CoCr3Ag4O8 (C2/m) was studied in r2SCAN, where its magnetization M equals 0.19 μB per atom. V3Sr2RbO10 (P4/mmm) was studied in r2SCAN, where its magnetization M equals 0.00 μB per atom. Within WC, Pd2Co5Ni (P3m1) (biaxial ε_∥ = +3%, (0001) plane) is found to have a magnetization M of 1.18 μB per atom. Within r2SCAN, CoFe3B2 (Fmm2) (+2.4% uniaxial strain parallel to [010]) is found to have a magnetization M of 1.39 μB per atom. VTaO4 (I41md) (+2% biaxial strain in the (001) plane, other dimensions held) was studied in LDA, where its magnetization M equals 0.33 μB per atom. MoO2 (Fm-3m) was studied in PBE, where its magnetization M equals 0.67 μB per atom. WVO4 (I-4m2) was studied in WC, where its magnetization M equals 0.43 μB per atom. NbCr3Ta2C6 (Pmmm) was studied in LDA, where its magnetization M equals 0.40 μB per atom. An atomically thin sheet of CrSe2 was studied in PBE, where its magnetization M equals 0.71 μB per atom. Within r2SCAN, FeCuRb4F8 (I4/mcm) is found to have a magnetization M of 0.36 μB per atom. Within LDA, NiCoFe (I4mm) (biaxial ε_∥ = -1%, (100) plane) is found to have a magnetization M of 1.55 μB per atom. Measurements on unstrained Fe0.3333Co0.3333Ni0.3333 (alloy, Fm-3m) find a saturation moment per atom of 1.7 μB (5 K, SQUID magnetometry). K2Sb2Co2O7 (C2/m) was studied in r2SCAN, where its magnetization M equals 0.00 μB per atom. Ni8CoFe3 (P2/m) was studied in PBE, where its magnetization M equals 1.27 μB per atom. Within PBE+U, EuPd2Sn2 (P4/nmm) is found to have a magnetization M of 1.43 μB per atom. PdNi3Mn4 (Im-3m) ((111) biaxial strain, ε_∥ = +3%, ε_⊥ = 0) was studied in LDA, where its magnetization M equals 0.00 μB per atom. RbFeSiO4 (Pna21) was studied in PBE+U, where its magnetization M equals 0.00 μB per atom.